First-principles data

formula, symmetry, system, functional, remark, result, expt.
Pd3Pt3GeSi2, P-6, -, SevenNet-0 (machine-learned potential), -, incompressibility 171 GPa, -
Hg3Ga3Te2SeI3, P31m, -, PET-MAD-S 1.6+D3(BJ) (machine-learned potential), -, volume 31.8 A^3/atom, -
wurtzite gallium arsenide, P63mc, -, N12, -, volume 22.5 A^3/atom, GaAs (F-43m): volume 22.59 Å³/atom (diffraction)
cesium tetrachlorozincate, I4/mmm, -, hybrid DFT (HSE06), -, theoretical E_g 4.84 eV, -
CsCl-type PdAl, -, under +2.25% shear between [110] and [001], hybrid DFT (HSE06), -, density of states within about 0.2 eV of the Fermi energy 0.257 states/eV per atom; Fermi velocity averaged over the Fermi surface 12.70 10⁵ m/s; E_strained − E_unstrained 1.555 meV/atom; shear stress τ 1.514 GPa, -
Ir2InGa, P4/mmm, -, LDA (VWN), doubtful, Fermi velocity averaged over the Fermi surface 7.645 10⁵ m/s, -
Ni3ZnC, Pm-3m, +1.6% biaxial strain in the (001) plane, r²SCAN-L, -, volume 10.8 A^3/atom, -
WRe3S6Te2, P3m1, -, DFT (r2SCAN), doubtful: it includes the strain energy of another functional's geometry, formation enthalpy -0.28 eV per atom, -
ZrRhPdAu, Pmmm, -, PET-OMat-S (machine-learned potential), -, volume 16.6 A^3/atom, -
CdZn3Se3Te, P3m1, "+1.5% [11-20] uniaxial strain, lateral dimensions fixed", SevenNet-0 (machine-learned potential), -, lowest optical-branch frequency at the BZ center (negative for an imaginary mode) 28.48 cm^-1, -
BaCuAs, P-6m2, using the BaCuP cell parameters, DFT (r2SCAN), -, mean nearest-neighbor separation 2.719 Å; average As-site bond length (3 nearest neighbors) 2.411 Å, -
Ti2Cr, Cmcm, -, LAK, -, density of states within about 0.2 eV of the Fermi energy 1.265 states/eV per atom, -
CsGaSe2, C2/c, -, DFT (PBEsol), -, low-frequency dielectric constant 9.3, -
MgZnCl4, I-4, -, DFT (PBEsol), -, low-frequency dielectric constant 4.6, -
Rb2VF4, I4/mmm, -, hybrid DFT (HSE06), -, maximum site-projected spin moment 2.443 μ_B, -
TiZr2S2Se4, C2/m, "biaxial ε_∥ = +1.5%, (010) plane", GFN1-xTB (tight binding), doubtful: it relaxed to a cell whose proportions differ from the given one's by over 8%, density of states within about 0.2 eV of the Fermi energy 1.098 states/eV per atom; half-trace of the in-plane stress tensor (compression negative) 1.158 GPa, -